ordered W0.5Mo0.5S2 [#8] was studied in GW (G0W0@r²SCAN), where its calculated lowest direct band-gap energy E_dir equals 2.156 eV. Measurements on W0.5Mo0.5S2 (alloy, P63/mmc) find a smallest direct gap of 1.92 eV (80 K, reflectance).

Rb2HOBr (010) [#11] (8.8 Å thick) was studied in HISS, where its calculated lowest direct band-gap energy E_dir equals 5.344 eV.

The (100) surface of SrSnS2 [P21/m] (8.4 Å film) was studied in PBEsol, where its calculated lowest direct band-gap energy E_dir equals 1.410 eV.

Within HISS, SrCuSF [#129] is found to have a calculated lowest direct band-gap energy E_dir of 3.402 eV. Experiment gives it a band gap of 3.1 eV.

CsLaSTe (11-20) [#160] (8.9 Å thick) was studied in optB88-vdW, where its calculated lowest direct band-gap energy E_dir equals 1.919 eV.

Within r2SCAN, the (010) surface of LiSrAs [Pnma] (4.5 Å film) is found to have a calculated lowest direct band-gap energy E_dir of 0.843 eV.

Within HSE06, Ga2AlP2Sb (010) [#8] (8.0 Å thick) is found to have a calculated lowest direct band-gap energy E_dir of 1.889 eV.

Within HSE06, In2GaP2Sb (010) [#8] (4.2 Å thick) is found to have a calculated lowest direct band-gap energy E_dir of 2.244 eV.